Computed values

We ran PBE on In2AlN3 (space group P-3m1) and found that its volume is 11.5 Å^3/atom.

We ran PBE on orthorhombic ordered Sn0.75Ge0.25O2 (space group Pmmm, no. 47) and found that its volume is 11.9 Å^3/atom.

When RuNiSi2 (space group P21) (+1.6% uniaxial strain along [001]) is calculated with MACE-MPA-0+D3(BJ) (machine-learned potential), the volume is 11.8 Å^3/atom.

When tetragonal Ni (space group I4/mmm, no. 139) is calculated with EAM (force field), the volume is 10.9 Å^3/atom. When Ni (Fm-3m) is measured, the volume is 10.94 Å³/atom (293 K, diffraction).

When monoclinic Al4B3P7 (space group Cm, no. 8) is calculated with PET-OMAD-S+D3(BJ) (machine-learned potential), the volume is 15.8 Å^3/atom.

When wurtzite InP (space group P63mc) is calculated with r2SCAN, the volume is 25.8 Å^3/atom. Experiment gives InP (F-43m) a volume of 25.41 Å³/atom (diffraction).

We ran CHGNet 0.3.0 (machine-learned potential) on orthorhombic AgMg2GaSe4 (space group Pmn21, no. 31) and found that its volume is 26.4 Å^3/atom.

When rhombohedral ordered Mg0.5Cd0.5S (space group R-3m, no. 166) (at 8 GPa) is calculated with r²SCAN+D3(BJ), the volume is 17.2 Å^3/atom.

When tetragonal EuGaAl3 (space group I-4m2, no. 119) (-2% biaxial strain in the (001) plane) is calculated with PBEsol, the volume is 19.8 Å^3/atom.

When Hf2CoNi3Si4 (space group C222) (-0.75% biaxial strain in the (100) plane) is calculated with SevenNet-l3i5 (machine-learned potential), the volume is 13.5 Å^3/atom.

When monoclinic AgCuAl (space group C2/m, no. 12) (+1.5% biaxial strain in the (001) plane) is calculated with r2SCAN, the volume is 14.6 Å^3/atom.

We ran GFN1-xTB (tight binding) on Al3InP4 (space group P-43m) (+0.5% uniaxial strain along [001]) and found that its volume is 22.7 Å^3/atom.

When tetragonal Li3AlN2 (space group I41/amd, no. 141) is calculated with PBEsol, the volume is 10.3 Å^3/atom. Experimentally, Li3AlN2 (Ia-3) has a volume of 8.87 Å³/atom (diffraction).

We ran rSCAN on RbSr2AsI2 (space group P-6m2) and found that its volume is 39.7 Å^3/atom.

When Pb5SSe4 (space group I4/mmm) (-1.5% biaxial strain in the (110) plane) is calculated with PBEsol, the volume is 27.1 Å^3/atom.

When orthorhombic TiVGe2 (space group Pmmm, no. 47) (at 3 GPa) is calculated with PET-OMat-S (machine-learned potential), the volume is 15.0 Å^3/atom.

When rhombohedral ordered SnSe0.5Te0.5 (space group R-3m, no. 166) is calculated with PBE, the volume is 30.3 Å^3/atom.

We ran r²SCAN+D3(BJ)-ATM on monoclinic Ta2SbAsO10 (space group Pm, no. 6) (at 10 GPa) and found that its volume is 12.5 Å^3/atom.

When tetragonal NaMnP (space group P4/nmm, no. 129) (-1.5% biaxial strain in the (100) plane) is calculated with SevenNet-0 (machine-learned potential), the volume is 16.7 Å^3/atom.

We ran CHGNet 0.3.0 (machine-learned potential) on cubic CuCr2Se4 (space group Fd-3m, no. 227) (-0.8% uniaxial strain along [001]) and found that its volume is 20.2 Å^3/atom. Measurements on unstrained CuCr2Se4 (Fd-3m) find a volume of 19.72 Å³/atom (293 K, diffraction).

When In2TeS (space group P4/mmm) is calculated with PBE, the volume is 27.5 Å^3/atom.

We ran PET-OMAD-S (machine-learned potential) on CuPt-ordered Ga0.5Al0.5As (+2.4% uniaxial strain along [0001]) and found that its volume is 23.2 Å^3/atom.

We ran PBE on MnFePtNi (space group Pmmm) (+0.5% biaxial strain in the (001) plane) and found that its volume is 13.2 Å^3/atom.

When Se2S (space group C2) (-2% biaxial strain in the (001) plane) is calculated with r²SCAN+rVV10, the volume is 25.3 Å^3/atom.